Within Stillinger-Weber (force field), wurtzite cadmium telluride is found to have a cell volume per atom of 34.0 Å3/atom. Experiment gives CdTe (F-43m) a volume of 34.01 Å³/atom (diffraction).
Within DFT-r2SCAN, SrSi in Cmcm (on the lattice of CaSi) is found to have a calculated energy gap of 0.00 eV.
Within Tersoff (force field), zincite (zinc oxide) (biaxially strained by +3.6% in the (0001) plane) is found to have a strain-induced change in total energy of 20.81 meV per atom and an average of the two in-plane principal stresses (tension taken as positive) of 7.572 GPa.
Within DFT (LDA), rock-salt barium oxide is found to have a calculated energy gap of 1.73 eV. In the lab, it shows a band gap of 4.2 eV (single crystal).
delafossite copper aluminum oxide in R-3m was studied in rigid-ion Morse (force field), where its cell volume per atom equals 9.8 Å3/atom. Experiment gives it a volume of 10.04 Å³/atom (diffraction).
tetragonal CuAgRuTi in I-4m2 was studied in PET-MAD-S 1.6 (machine-learned potential), where its lowest optical-branch frequency at the BZ center (negative for an imaginary mode) equals 121.4 cm⁻¹.
Within LAK, zinc-blende aluminum arsenide (under uniaxial strain of +3% in the [001] direction) is found to have a lowest optical-branch frequency at the BZ center (negative for an imaginary mode) of 356.4 cm⁻¹.
tetragonal NbZr2HfN4 in I-4m2 was studied in SevenNet-l3i5 (machine-learned potential), where its cell volume per atom equals 11.8 Å3/atom.
Within DFT-PBEsol, GaAlP2 in P-4m2 (+1.2% biaxial strain in the (110) plane) is found to have a longitudinal sound velocity vl (polycrystalline) of 6.769 km/s, a transverse wave speed cT in a polycrystalline solid of 3.899 km/s and a Debye temperature from elastic constants of 470.9 K.
Within DFT-PBEsol, rhombohedral Al4C3 in R-3m (at 15 GPa) is found to have a length of lattice vector a of 3.255 angstrom, a unit-cell parameter c of 24.31 angstrom, a density ρ of 3.214 g cm⁻³, a mean nearest-neighbor separation of 1.917 angstrom, a shortest Al–neighbor distance in the first coordination shell of 1.874 angstrom and a distance from Al to its farthest first-shell neighbor of 2.112 angstrom. When Al4C3 (D7_1, R-3m) at ambient pressure is measured, a = 3.338, c = 25.117 Å. When Al4C3 (hexagonal, R-3m) at ambient pressure is measured, the density is 2.99 g/cm³.
Ni2Si in I4/mmm was studied in DFT-PBEsol, where its density ρ equals 6.667 g cm⁻³, its mean nearest-neighbor separation equals 2.277 angstrom, its length of lattice vector a equals 3.624 angstrom, its unit-cell parameter c equals 5.517 angstrom and its average nearest-neighbor distance at the 10-coordinate Ni site equals 2.488 angstrom. In experiments on Ni2Si (Pnma), the density is 7.4 g/cm³ (300 K).
Within DFT-PBEsol, fluorite calcium fluoride is found to have a bulk modulus of 88 GPa. When CaF2 (Fm-3m) is measured, the bulk modulus is 81 GPa (fluorite, isothermal, diamond anvil cell XRD).
Within DFT-PBEsol, antiperovskite Sc3AlC in Pm-3m (remark: without LO-TO splitting) is found to have an ω_max(Γ) of 461 cm⁻¹.
Within PET-OMat-S (machine-learned potential), rutile SnO2 in P42/mnm (+3% biaxial strain in the (001) plane) is found to have a cell volume per atom of 13.2 Å3/atom. Experiment gives unstrained SnO2 (P42/mnm) a volume of 11.91 Å³/atom (diffraction).
Within DFT-PBEsol, trigonal PbAs2O6 in P-31m (fixed PbSb2O6 cell) is found to have a CBM effective mass of 0.32 mₑ.
Within PET-OMAD-S (machine-learned potential), Pb2Si in Fm-3m is found to have a cell volume per atom of 28.4 Å3/atom.
K3OI in Pm-3m (at 2 GPa) was studied in PBEsol+D3(BJ), where its CBM effective mass equals 0.32 mₑ.
NiPtAl in I4mm was studied in DFT-PBEsol, where its Debye temperature from elastic constants equals 353.9 K.
ScAg4 in I4/m was studied in DFT-PBEsol, where its cell volume per atom equals 17.2 Å3/atom. In the lab, it shows a volume of 17.58 Å³/atom (diffraction).
cubic niobium (Nb) in Im-3m was studied in MS2, where its near-Fermi-level density of states (DOS, window half-width ≈ 0.4 eV) equals 1.337 states/eV per atom.
B1 titanium carbide (biaxially strained by +2.4% in the (001) plane) was studied in DFT-r2SCAN, where its calculated energy gap equals 0.00 eV.
tetragonal NbSiC2 in P-4m2 was studied in DFT-PBE, where its cell volume per atom equals 12.5 Å3/atom.
Within PET-OMAD-S (machine-learned potential), Zn2SeS in P-4m2 is found to have a G_Hill of 30.75 GPa, a modulus of elasticity (Hill average) of 80.37 GPa, a maximum zone-centre phonon frequency ω_max of the modelled cell of 299.3 cm⁻¹, a ΔE_mix vs. F-43m ZnSe and F-43m ZnS of 8.936 meV per atom, a Poisson's ratio (Hill) of 0.307 and a longitudinal sound velocity vl (polycrystalline) of 4.775 km/s.
Within DFT-r2SCAN, B2 CoAl in Pm-3m (remark: without LO-TO splitting) is found to have an ω_max(Γ) of 348 cm⁻¹.
cristobalite-type boron phosphate in I-4 (biaxially strained by +0.5% in the (110) plane) was studied in DFT-PBEsol, where its longitudinal sound velocity vl (polycrystalline) equals 7.042 km/s, its transverse wave speed cT in a polycrystalline solid equals 4.681 km/s and its Debye temperature from elastic constants equals 690.7 K.
zinc-blende gallium antimonide in F-43m (under uniaxial strain of +2.25% in the [111] direction) was studied in PET-MAD-S 1.6 (machine-learned potential), where its cell volume per atom equals 29.3 Å3/atom.
Within PET-OMAD-S (machine-learned potential), tetragonal NbTaHfC3 in I4mm is found to have a cell volume per atom of 11.3 Å3/atom.
Within DFT-PBEsol, rock-salt scandium nitride in Fm-3m (at 1.5 GPa) is found to have a near-Fermi-level density of states (DOS, window half-width ≈ 0.2 eV) of 0.032 states/eV per atom, a G_Hill of 169.3 GPa, a modulus of elasticity (Hill average) of 404.3 GPa, a second-order elastic constant C11 of 443.4 GPa, a second-order elastic constant C12 of 108.6 GPa and a second-order elastic constant C44 of 170.6 GPa.
Within DFT-PBEsol, delta-SnAu (biaxially strained by +2% in the (11-20) plane) is found to have a near-Fermi-level density of states (DOS, window half-width ≈ 0.2 eV) of 0.328 states/eV per atom, a Fermi-surface average of vF of 11.24 10⁵ m/s, a strain-induced change in total energy of 4.244 meV per atom and an average of the two in-plane principal stresses (tension taken as positive) of 1.683 GPa.
Within EAM (force field), tetragonal PtMo2W in P4/mmm is found to have a cell volume per atom of 16.8 Å3/atom.
rhombohedral TiHfN2 in R-3m was studied in vdW-DF-cx, where its near-Fermi-level density of states (DOS, window half-width ≈ 0.2 eV) equals 0.393 states/eV per atom and its Fermi-surface average of vF equals 6.472 10⁵ m/s.
zinc-blende indium phosphide (uniaxially strained by +2.4% along [111], zero transverse strain) was studied in DFT-PBE (remark: doubtful: the gap is so narrow that the bands may be inverted), where its orientationally averaged effective hole mass (harmonic average) equals 0.068 mₑ. Experiment gives unstrained InP (F-43m) a hole mass of 0.64 m_e.